Ta2CoAgCu4 in Pmm2, 1 + 1 superlattice; EAM (force field) (remark: doubtful: it relaxed to a cell whose proportions differ from the given one's by over 8%); volume per atom: 13.5 Å³/atom
barium copper silver antimonide Ba2CuAgSb2 in P-6m2, no. 187, m/n superlattice, m = 1, n = 1; PET-OMat-S (machine-learned potential); volume per atom: 31.1 Å³/atom
intermetallic Ti3Pt in Pm-3m, no. 221; PBEsol; volume per atom: 15.7 Å³/atom [experimental value: Ti3Pt (Pm-3n): volume 15.91 Å³/atom (diffraction)]
SnPbMg2Se2Te2 in P3m1, no. 156, m/n superlattice, m = 1, n = 1; PBEsol; volume per atom: 30.9 Å³/atom
lutetium potassium fluoride LuKF4 in P4/mmm, no. 123; PBEsol; volume per atom: 14.6 Å³/atom
barium bismuth nitride BaBiN3 in Pm-3m, no. 221; PBEsol; volume per atom: 16.5 Å³/atom
CuAu-type copper indium selenide; r²SCAN; volume per atom: 24.6 Å³/atom [experimental value: CuInSe2 (I-42d): volume 24.26 Å³/atom (diffraction)]
ZnCdC2N4 in R-3m, 1 + 1 superlattice; PBEsol; volume per atom: 11.8 Å³/atom
cesium palladium bismuth antimonide Cs2PdBiSb in C2/m, no. 12, m/n superlattice, m = 2, n = 2; HSE06; volume per atom: 41.4 Å³/atom
LiCuSiS3 in P1, no. 1, m/n superlattice, m = 2, n = 2; PBEsol; volume per atom: 18.0 Å³/atom
zirconium(IV) sulfide (ZrS2) in Fm-3m, no. 225; MS-PBEl; volume per atom: 20.6 Å³/atom
scandium zirconium titanium oxide Sc4ZrTiO2 in P-6m2, no. 187, m/n superlattice, m = 1, n = 1; PBEsol; volume per atom: 16.1 Å³/atom